First-principles data

| compound | space group | system | experimental value | method | remark | result |
|---|---|---|---|---|---|---|
| La2RuI | R-3m | - | - | r2SCAN+rVV10 | - | highest plasma frequency of any direction 3.51 eV; ratio of the middle to the lowest plasma frequency 1.8 |
| Y2PI2 | P-3m1 | - | - | rev-vdW-DF2 | - | density 5.11 g/cm³; states at Fermi level 0.29 per eV per atom |
| BiHg2Cl5 | Pmc2_1 | - | - | r2SCAN, of the electrons alone, at long wavelengths | - | refractive index 2.059; birefringence 0.492 |
| V14OsSb | Pm-3m | - | - | DFT-r2SCAN | - | volume 14 Å³/atom |
| Cs2Sn2O3 | P21 | - | - | DFT-HSE06 | - | theoretical least direct gap 2.92 eV |
| Rb2Bi2O5 | Pbam | - | - | DFT-r2SCAN | - | width of the hyperbolic range of photon energy 0.40 eV; chroma C* 6; lightness L* 42; redness a* 5; yellowness b* 2; least plasma energy over polarisations 1.47 eV |
| β-ZrNCl | - | - | - | r2SCAN+rVV10 | or more | electron mass in the heaviest direction 50 mₑ |
| GaAlV2O8 | Cm | - | - | DFT-r2SCAN | - | electronic permittivity 4.89; lowest optical vibration at Γ 115 cm⁻¹; highest vibration at Γ, with the longitudinal shift 1067 cm⁻¹; lowest polar vibration 115 cm⁻¹; static birefringence 3.42 |
| LuNiOsH6 | F-43m | - | - | a learned potential, on a structure that the potential relaxed and DFT didn't | - | volume by a learned potential, on a structure that it relaxed and DFT didn't 8.21 Å³ per atom; formation energy by a learned potential, on a structure that it relaxed and DFT didn't -0.227 eV per atom; energy above rivals by a learned potential, on a structure that it relaxed and DFT didn't 86 meV per atom |
| Nb2Ni3S8 | Pbam | - | - | DFT-HSE06 | - | theoretical least direct gap 1.06 eV |
| LaBiO2Te | Cmcm | start: r²SCAN | - | GW (G0W0 from r2SCAN) | - | theoretical band gap 2.0 eV |
| m-LaNbO4 | - | - | optical gap = 4.35 eV (from a fit that allows for excitons, at an unstated temperature, by diffuse reflectance, on a powder) | DFT-HSE06 | - | theoretical least direct gap 5.43 eV |